According to HSE06, Pb4CdS2Se3 in R3m has a computed lowest direct bandgap of 0.900 eV. At the PBEsol level, Zn3SeTe2 in C222 (-0.75% biaxial strain in the (001) plane) shows a directionally averaged hole effective mass (harmonic mean) of 0.311 m0, an E_strained − E_unstrained of 0.970 meV/atom and an average of the two in-plane principal stresses (tension taken as positive) of -0.721 GPa. According to HSE06, calcium hexafluorosilicate in R-3 (remark: doubtful: it relaxed to a cell whose proportions differ from the given one's by over 8%) has a photon energy at which the absorption coefficient reaches 10 μm⁻¹ of 10.99 eV, a reflectance (589 nm) of 1.728 %, a n(589 nm) of 1.303, a k at 589 nm of 0.000, a n(193 nm) of 1.339 and a k at 193 nm of 0.000. According to PET-MAD-S 1.6 (machine-learned potential), Mg2Pd6B in Fm-3m has an isotropic aggregate VP of 4.846 km/s, a transverse sound velocity vt of the polycrystalline aggregate of 2.491 km/s and a Debye temperature ΘD from the average sound velocity of 339.7 K. According to r2SCAN0, VGaF3 in Pm-3m (+1% biaxial strain in the (001) plane) has a mean atomic volume of 14.2 A^3/atom. At the PBEsol level, RaCr2Bi2 in I4/mmm shows a magnetization M of 0.00 μ_B/atom. According to SevenNet-0 (machine-learned potential), C4H4Br2 in P-1 (remark: doubtful: it includes the strain energy of another functional's geometry) has an E_f of -0.03 eV/atom. According to SevenNet-l3i5 (machine-learned potential), VRu3 in P63/mmc has an E_f of -0.13 eV/atom. According to SevenNet-l3i5 (machine-learned potential), Sc6TaO12 in R-3 has a lowest Γ-point phonon frequency excluding acoustic modes (imaginary reported as negative) of 112.2 1/cm. In experiments on TiPdGe (P-62m), the volume is 15.52 Å³/atom (293 K, diffraction). At the PBEsol level, half-Heusler TiPdGe shows a mean atomic volume of 17.0 A^3/atom. According to HSE06, Mn2Fe3Pt2Ni3 in P4/mmm (remark: not the ground state) has a near-Fermi-level density of states (DOS, window half-width ≈ 0.2 eV) of 0.330 states/eV per atom, a spin polarisation in the vicinity of the Fermi level of -29.45 % and a maximum site-projected spin moment of 4.050 Bohr magnetons. According to GW (G0W0@r2SCAN), SnPbGe4Si10 in Amm2 (+0.75% biaxial strain in the (010) plane) has a computed energy gap of 0.83 eV. At the HSE06 level, Sr6ZnAl in Cmmm shows a computed energy gap of 0.00 eV. According to LDA, YPd2Ge2 in I4/mmm has a mean atomic volume of 17.3 A^3/atom. According to PBEsol, Mn3Si4 in I4/mmm (spins ferromagnetic) has a near-Fermi-level density of states (DOS, window half-width ≈ 0.4 eV) of 0.627 states/eV per atom and a spin polarisation in the vicinity of the Fermi level of -11.32 %. At the HSE06 level, SrPbMo2O8 in I-4 shows a computed energy gap of 4.38 eV.